First-principles data

- VNbWC3 (I4mm): MACE-MPA-0 (machine-learned potential) volume per atom 10.4 Å³/atom
- Hf3S2Se3Te (P3m1), -1.6% biaxial strain parallel to (0001): rVV10 volume per atom 25.0 Å³/atom
- Sn7Si3 (R3m): PET-OMAD-S (machine-learned potential) volume per atom 29.9 Å³/atom
- α-RbN3 (I4/mcm): DFT (PBEsol) volume per atom 18.3 Å³/atom
- Li3MgZn6Al2 (R3m): r2SCAN meta-GGA volume per atom 16.0 Å³/atom
- Ca2Li2HfSe5 (C2/m): HSE06 hybrid DFT volume per atom 22.7 Å³/atom
- Ca2NiPtGa (Imm2), external pressure of 4.5 GPa: r²SCAN+rVV10 volume per atom 18.9 Å³/atom
- MoP (Pnma): r2SCAN meta-GGA volume per atom 14.5 Å³/atom [measured: MoP (P-6m2): volume = 14.35 Å³/atom (diffraction)]
- MgAg2SiTe4 (I-42m), -1% biaxial strain parallel to (100): DFT (PBEsol) volume per atom 30.2 Å³/atom
- CoSi (Pnma), under uniaxial strain of +0.5% in the [010] direction: GFN1-xTB (tight binding) (remark: doubtful: it relaxed to a cell whose proportions differ from the given one's by over 8%) volume per atom 12.6 Å³/atom
- H5NBr2 (Imm2): PET-MAD-S 1.6+D3(BJ) (machine-learned potential) volume per atom 15.8 Å³/atom
- GaS (Pnnm), under uniaxial strain of +2% in the [100] direction: SevenNet-l3i5 (machine-learned potential) volume per atom 23.9 Å³/atom [measured: unstrained GaS (P63/mmc): volume = 21.57 Å³/atom (diffraction)]
- CdIn2O4 (P-42m): r2SCAN meta-GGA volume per atom 17.4 Å³/atom [measured: CdIn2O4 (Fd-3m): volume = 13.75 Å³/atom (diffraction)]
- PbAg2S2 (P-3m1): HSE06 hybrid DFT volume per atom 22.4 Å³/atom
- Ca2LaTaO6 (C2/m): r²SCAN+D3(BJ)+SOC volume per atom 14.1 Å³/atom
- Ta4Ga2CN (P-3m1): DFT (PBEsol) volume per atom 13.8 Å³/atom